Computed values

Measurements on InAs (F-43m) at ambient pressure find a density of 5.66 g/cm³ (given as specific gravity). Measurements on InAs (sphalerite, F-43m) at ambient pressure find a = 6.058 Å (298 K). Within PBEsol, InAs (under an applied pressure of 3 GPa) is found to have a length of lattice vector a of 5.984 Å, a density of 5.883 g cm⁻³, an average nearest-neighbor distance of 2.591 Å and an average distance from the In site to its 4 nearest neighbors of 2.591 Å.
Within PBEsol, ordered GaP0.5As0.5 [Cmm2] (uniaxial [100] strain of -1%) is found to have a length of lattice vector a of 7.766 Å, a lattice parameter b of 15.69 Å, a c lattice constant of 5.568 Å, a density of 4.804 g cm⁻³, an average nearest-neighbor distance of 2.379 Å and a distance from arsenic to the closest atom in its first coordination shell of 2.418 Å.
In2TeS [Ama2] (at 4 GPa) was studied in LDA, where its length of lattice vector a equals 6.602 Å, its lattice parameter b equals 10.82 Å, its c lattice constant equals 10.76 Å, its density equals 6.729 g cm⁻³, its average nearest-neighbor distance equals 2.717 Å and its distance from indium to the closest atom in its first coordination shell equals 2.475 Å.
Experimentally, MnB (Pnma) has a = 5.58, b = 2.98, c = 4.15 Å (room-temperature XRD, on the paper's own axes). Experimentally, MnB (Pnma) at ambient pressure has a density of 6.12 g/cm³ (288 K). Within PBEsol, FeB-type MnB [Pnma] (under an applied pressure of 1.5 GPa) is found to have a length of lattice vector a of 5.354 Å, a lattice parameter b of 2.957 Å, a c lattice constant of 4.066 Å, a density of 6.784 g cm⁻³, an average nearest-neighbor distance of 1.966 Å and a distance from boron to the closest atom in its first coordination shell of 1.796 Å.
Within PBE+D3(BJ), ordered WS0.25Se1.75 [P3m1] (uniaxial [11-20] strain of -3%) is found to have a length of lattice vector a of 3.252 Å, a c lattice constant of 25.54 Å, a density of 9.546 g cm⁻³, an average nearest-neighbor distance of 2.501 Å, a distance from selenium to the closest atom in its first coordination shell of 2.519 Å and a largest Se–ligand distance in the first coordination shell of 2.548 Å.
Measurements on P3N5 (Imm2) find a = 2.617 Å (powder, synchrotron XRD, on the paper's own axes) and a density of 3.65 g/cm³ (γ). γ-P3N5 [Imm2] was studied in r2SCAN, where its length of lattice vector a equals 2.611 Å, its lattice parameter b equals 12.90 Å, its c lattice constant equals 4.420 Å, its density equals 3.635 g cm⁻³ and its average nearest-neighbor distance equals 1.658 Å.
As measured, unstrained ZnSiO3 (ilmenite, R-3) has a density of 5.253 g/cm³ (X-ray density, powder X-ray diffraction). Within PBEsol, ZnSiO3 [Imm2] (uniaxial [100] strain of +2.4%) is found to have a length of lattice vector a of 2.817 Å, a lattice parameter b of 10.80 Å, a c lattice constant of 5.842 Å, a density of 5.287 g cm⁻³, an average nearest-neighbor distance of 1.834 Å and a distance from zinc to the closest atom in its first coordination shell of 1.990 Å.
Within PBE+U, Pd8GdHoC2 [P6/mmm] is found to have a length of lattice vector a of 5.466 Å and a c lattice constant of 7.470 Å.
SnTaS4 [P2/m] was studied in PBE+D3(BJ), where its length of lattice vector a equals 5.633 Å, its lattice parameter b equals 3.513 Å, its c lattice constant equals 6.466 Å, its density equals 5.553 g cm⁻³, its average nearest-neighbor distance equals 2.487 Å and its cell angle beta (conventional cell) equals 90.96 °.
AgCoB2 [Amm2] was studied in PBE, where its length of lattice vector a equals 3.000 Å, its lattice parameter b equals 3.107 Å, its c lattice constant equals 8.865 Å, its density equals 7.573 g cm⁻³ and its average nearest-neighbor distance equals 1.921 Å.
In experiments on unstrained CoSb3 (skutterudite, Im-3), a = 9.04 Å and the density is 7.64 g/cm³ (298 K, X-ray density). Within r2SCAN, CoSb3 [Im-3] (+1% uniaxial strain along [111]) is found to have a length of lattice vector a of 9.067 Å, a density of 7.560 g cm⁻³, an average nearest-neighbor distance of 2.525 Å, a distance from antimony to the closest atom in its first coordination shell of 2.524 Å, a largest Sb–ligand distance in the first coordination shell of 2.537 Å and an avg. transverse strain εT of -0.236 %.
Within PBEsol, ordered PtNiSi0.5Ge1.5 [Pm] ((001) in-plane biaxial strain of +1.5%) is found to have a length of lattice vector a of 5.528 Å, a lattice parameter b of 3.605 Å, a c lattice constant of 5.838 Å, a density of 10.76 g cm⁻³, an average nearest-neighbor distance of 2.371 Å and a distance from germanium to the closest atom in its first coordination shell of 2.325 Å.